First-principles data

K3Cu2Br2Cl5 (I4/mmm) by r2SCAN+U+rVV10 => ωp 1.92 eV, rms Fermi velocity ⟨v_F²⟩^(1/2) 4.49 ×10⁵ m/s, resistivity–mean free path product (ρλ) 62.5 ×10⁻¹⁶ Ω m², lowest plasma frequency ωp 0.12 eV, maximum Drude plasma frequency 2.35 eV, resistivity × MFP along the best axis 41.7 ×10⁻¹⁶ Ω m²
Mg2Ag2Au (C2/m) by r²SCAN => ωp 7.40 eV, rms Fermi velocity ⟨v_F²⟩^(1/2) 12.0 ×10⁵ m/s, resistivity–mean free path product (ρλ) 11.1 ×10⁻¹⁶ Ω m², lowest plasma frequency ωp 6.93 eV, maximum Drude plasma frequency 7.94 eV, resistivity × MFP along the best axis 10.2 ×10⁻¹⁶ Ω m²
FeIrAl2 (Fm-3m) by r²SCAN => ωp 3.89 eV, rms Fermi velocity ⟨v_F²⟩^(1/2) 3.52 ×10⁵ m/s, resistivity–mean free path product (ρλ) 13.6 ×10⁻¹⁶ Ω m²
La2MgZn4Ge3 (P-4m2) by r²SCAN => ωp 2.91 eV, rms Fermi velocity ⟨v_F²⟩^(1/2) 4.98 ×10⁵ m/s, resistivity–mean free path product (ρλ) 31.1 ×10⁻¹⁶ Ω m², lowest plasma frequency ωp 2.56 eV, maximum Drude plasma frequency 3.07 eV, resistivity × MFP along the best axis 28.9 ×10⁻¹⁶ Ω m²
Sr2Au7In2 (C2/m) by r²SCAN => ωp 4.98 eV, rms Fermi velocity ⟨v_F²⟩^(1/2) 8.13 ×10⁵ m/s, resistivity–mean free path product (ρλ) 17.2 ×10⁻¹⁶ Ω m², lowest plasma frequency ωp 3.91 eV, maximum Drude plasma frequency 5.81 eV, resistivity × MFP along the best axis 13.3 ×10⁻¹⁶ Ω m²
Cu2PdGa (P4/mmm) by r²SCAN => ωp 7.16 eV, rms Fermi velocity ⟨v_F²⟩^(1/2) 7.75 ×10⁵ m/s, resistivity–mean free path product (ρλ) 8.07 ×10⁻¹⁶ Ω m², lowest plasma frequency ωp 6.34 eV, maximum Drude plasma frequency 7.54 eV, resistivity × MFP along the best axis 7.94 ×10⁻¹⁶ Ω m²
Sr2CoMnO6 (I4/mmm) by r2SCAN+U => ωp 2.95 eV, rms Fermi velocity ⟨v_F²⟩^(1/2) 2.87 ×10⁵ m/s, resistivity–mean free path product (ρλ) 18.7 ×10⁻¹⁶ Ω m², lowest plasma frequency ωp 2.88 eV, maximum Drude plasma frequency 2.98 eV, resistivity × MFP along the best axis 17.7 ×10⁻¹⁶ Ω m²
NiHfTe (Cmcm) by r2SCAN+rVV10 => ωp 4.36 eV, rms Fermi velocity ⟨v_F²⟩^(1/2) 5.59 ×10⁵ m/s, resistivity–mean free path product (ρλ) 15.8 ×10⁻¹⁶ Ω m², lowest plasma frequency ωp 0.78 eV, maximum Drude plasma frequency 7.20 eV, resistivity × MFP along the best axis 6.21 ×10⁻¹⁶ Ω m²
Ni2PtIn (I4/mmm) by r²SCAN => ωp 4.45 eV, rms Fermi velocity ⟨v_F²⟩^(1/2) 3.90 ×10⁵ m/s, resistivity–mean free path product (ρλ) 10.9 ×10⁻¹⁶ Ω m², lowest plasma frequency ωp 3.93 eV, maximum Drude plasma frequency 5.34 eV, resistivity × MFP along the best axis 7.64 ×10⁻¹⁶ Ω m²
RhPdBi (P4/nmm) by r²SCAN => ωp 3.15 eV, rms Fermi velocity ⟨v_F²⟩^(1/2) 5.17 ×10⁵ m/s, resistivity–mean free path product (ρλ) 28.1 ×10⁻¹⁶ Ω m², lowest plasma frequency ωp 2.22 eV, maximum Drude plasma frequency 3.52 eV, resistivity × MFP along the best axis 23.4 ×10⁻¹⁶ Ω m²
HfZrS (P3m1) by r²SCAN => ωp 3.20 eV, rms Fermi velocity ⟨v_F²⟩^(1/2) 5.39 ×10⁵ m/s, resistivity–mean free path product (ρλ) 27.9 ×10⁻¹⁶ Ω m², lowest plasma frequency ωp 2.72 eV, maximum Drude plasma frequency 3.99 eV, resistivity × MFP along the best axis 20.3 ×10⁻¹⁶ Ω m²
Sr5Bi3O12 (P-1) by r²SCAN => ωp 1.20 eV, rms Fermi velocity ⟨v_F²⟩^(1/2) 2.43 ×10⁵ m/s, resistivity–mean free path product (ρλ) 85.6 ×10⁻¹⁶ Ω m², lowest plasma frequency ωp 0.32 eV, maximum Drude plasma frequency 1.79 eV, resistivity × MFP along the best axis 38.3 ×10⁻¹⁶ Ω m²
Ca3YPt8 (R3m) by r²SCAN => ωp 4.52 eV, rms Fermi velocity ⟨v_F²⟩^(1/2) 3.97 ×10⁵ m/s, resistivity–mean free path product (ρλ) 10.6 ×10⁻¹⁶ Ω m², lowest plasma frequency ωp 4.48 eV, maximum Drude plasma frequency 4.60 eV, resistivity × MFP along the best axis 10.2 ×10⁻¹⁶ Ω m²
Mn3RhN antiperovskite by r²SCAN => ωp 3.30 eV, rms Fermi velocity ⟨v_F²⟩^(1/2) 3.48 ×10⁵ m/s, resistivity–mean free path product (ρλ) 17.4 ×10⁻¹⁶ Ω m²
Hf6PtAu (Pm-3) by r²SCAN => ωp 3.69 eV, rms Fermi velocity ⟨v_F²⟩^(1/2) 3.32 ×10⁵ m/s, resistivity–mean free path product (ρλ) 13.7 ×10⁻¹⁶ Ω m²
In6GaSn5 (Immm) by r²SCAN => ωp 5.93 eV, rms Fermi velocity ⟨v_F²⟩^(1/2) 9.28 ×10⁵ m/s, resistivity–mean free path product (ρλ) 13.8 ×10⁻¹⁶ Ω m², lowest plasma frequency ωp 5.46 eV, maximum Drude plasma frequency 6.66 eV, resistivity × MFP along the best axis 11.1 ×10⁻¹⁶ Ω m²
Gd5Pd2O12 (C2/m) by r²SCAN => ωp 0.85 eV, rms Fermi velocity ⟨v_F²⟩^(1/2) 0.87 ×10⁵ m/s, resistivity–mean free path product (ρλ) 63.2 ×10⁻¹⁶ Ω m², lowest plasma frequency ωp 0.44 eV, maximum Drude plasma frequency 1.26 eV, resistivity × MFP along the best axis 30.4 ×10⁻¹⁶ Ω m²
La3Rh7Ge2 (R-3m) by r²SCAN => ωp 2.73 eV, rms Fermi velocity ⟨v_F²⟩^(1/2) 2.37 ×10⁵ m/s, resistivity–mean free path product (ρλ) 17.9 ×10⁻¹⁶ Ω m², lowest plasma frequency ωp 2.47 eV, maximum Drude plasma frequency 3.18 eV, resistivity × MFP along the best axis 13.1 ×10⁻¹⁶ Ω m²
V5Ru4Rh (P4/mmm) by r²SCAN => ωp 4.78 eV, rms Fermi velocity ⟨v_F²⟩^(1/2) 3.53 ×10⁵ m/s, resistivity–mean free path product (ρλ) 8.70 ×10⁻¹⁶ Ω m², lowest plasma frequency ωp 4.15 eV, maximum Drude plasma frequency 5.07 eV, resistivity × MFP along the best axis 7.64 ×10⁻¹⁶ Ω m²
bcc Fe by r²SCAN => ωp 7.01 eV, rms Fermi velocity ⟨v_F²⟩^(1/2) 5.52 ×10⁵ m/s, resistivity–mean free path product (ρλ) 6.55 ×10⁻¹⁶ Ω m², spin polarization of the current 30 %; vs expt.: plasma energy = 4.09 eV (Drude fit by eye to infrared optical constants)
Ni3Si (Pmmn) by r²SCAN => ωp 4.63 eV, rms Fermi velocity ⟨v_F²⟩^(1/2) 4.08 ×10⁵ m/s, resistivity–mean free path product (ρλ) 9.66 ×10⁻¹⁶ Ω m², lowest plasma frequency ωp 4.18 eV, maximum Drude plasma frequency 4.99 eV, resistivity × MFP along the best axis 8.26 ×10⁻¹⁶ Ω m²
YPtZn (Cmcm) by r²SCAN => ωp 4.98 eV, rms Fermi velocity ⟨v_F²⟩^(1/2) 6.25 ×10⁵ m/s, resistivity–mean free path product (ρλ) 13.8 ×10⁻¹⁶ Ω m², lowest plasma frequency ωp 3.85 eV, maximum Drude plasma frequency 6.14 eV, resistivity × MFP along the best axis 10.7 ×10⁻¹⁶ Ω m²
Sr3Hf2ZrAs6 (C2/m) by r²SCAN => ωp 1.73 eV, rms Fermi velocity ⟨v_F²⟩^(1/2) 5.26 ×10⁵ m/s, resistivity–mean free path product (ρλ) 88.1 ×10⁻¹⁶ Ω m², lowest plasma frequency ωp 1.48 eV, maximum Drude plasma frequency 1.86 eV, resistivity × MFP along the best axis 78.1 ×10⁻¹⁶ Ω m²
IrTe2 (C2) by r2SCAN+rVV10 => ωp 2.97 eV, rms Fermi velocity ⟨v_F²⟩^(1/2) 5.77 ×10⁵ m/s, resistivity–mean free path product (ρλ) 34.0 ×10⁻¹⁶ Ω m², lowest plasma frequency ωp 1.25 eV, maximum Drude plasma frequency 4.10 eV, resistivity × MFP along the best axis 18.4 ×10⁻¹⁶ Ω m²; vs expt.: IrTe2 (P-3m1): plasma energy = 4.84 eV (roughly, in the basal plane, at 300 K, by optical reflectance, on a single crystal)